First-principles data

Calculations on the neutral Ir_Al defect in Al2InIr3 (space group #123) (24-atom simulation cell, with respect to the elemental phases) with DFT (PBEsol) yield an E_form of 3.48 eV.
With SG4, we obtain for the (11-20) face of SnPb2STe2 (space group #164) (6.6 Å thick film) a vacuum work function of 4.09 eV.
Calculations on A15 V3Si (space group Pm-3n) with rMS-RPBEl yield a DOS near EF (about ±0.4 eV) of 1.220 states/eV per atom.
With HSE12s, we obtain for the (110) face of CsH2N (space group #11) (9.6 Å thick film) (remark: doubtful: it includes the strain energy of another functional's geometry) a surface energy per unit area of 0.04 J m⁻².
With r2SCAN+rVV10, we obtain for a neutral Ni vacancy (next to 1 Pt and 7 Si) in PtNi3Si5 (space group P3m1) (36-atom cell, from the pure elements) an E_form of 2.10 eV.
Calculations on a neutral C-on-Ge antisite (1-fold site) in Ge3SiC4 (space group Pm) (32-atom cell) with hybrid DFT (HSE06) yield a DOS near EF (about ±0.4 eV) of 0.165 states/eV per atom.
With PBEsol+DMFT, we obtain for a (0001)-oriented film of Cu4Co (thickness ≈ 10 Å, indexed as {111} in the underlying cubic cell, Fe substituted for the outermost Cu) a calculated VBM–CBM gap of 0.00 eV.
With EAM (force field), we obtain for L10 NiFe a mean atomic volume of 10.3 Å³/atom. In the lab, it shows a volume of 11.49 Å³/atom (diffraction).
With mBEEF, we obtain for the neutral Se_Mo defect in MoW3Se4Te4 (space group #187) (48-atom simulation cell, with respect to the elemental phases) (remark: doubtful: it includes the strain energy of another functional's geometry) an E_form of 4.71 eV.
Calculations on the Se_Mg defect (6-fold site) in Mg2SiO4 (magnesium orthosilicate) (space group #36) (substitution level 1/20) with hybrid DFT (HSE06) yield a lattice parameter along the a axis of 2.762 Å, a unit-cell parameter b of 9.419 Å, a c-axis lattice parameter of 9.534 Å, a mean dopant–neighbour distance over the 6 closest atoms of 2.289 Å and a relative change in volume per atom of 2.507 %.
Calculations on the (010) surface of LiSnBr3 (space group P21/m) (6.5 Å film) with hybrid DFT (HSE06) yield a surface energy per unit area of 0.14 J m⁻².
Calculations on the (010) face of Al3GaP2Sb2 (space group #8) (4.1 Å thick film) with DFT (PBEsol) yield an ionization potential of 5.42 eV.
Calculations on the (111) surface of Pd2Ni6N (space group Fm-3m) (4.2 Å film) with DFT (r2SCAN) yield a vacuum work function of 5.16 eV.
With DFT (PBEsol), we obtain for MgHfPt2Bi2 (space group Fdd2) a DOS near EF (about ±0.4 eV) of 0.147 states/eV per atom.
Calculations on the (001) face of In6Pt4Ba (space group #121) (10.0 Å thick film) with hybrid DFT (HSE06) yield a vacuum work function of 4.04 eV.
Calculations on the neutral Va_H defect in Na2CsH2F (space group #71) (calculated in a cell of 30 atoms) with BEEF-vdW yield a total magnetic moment per cell of 1 μ_B and a largest single-site spin moment (m_max) of 0.018 μ_B.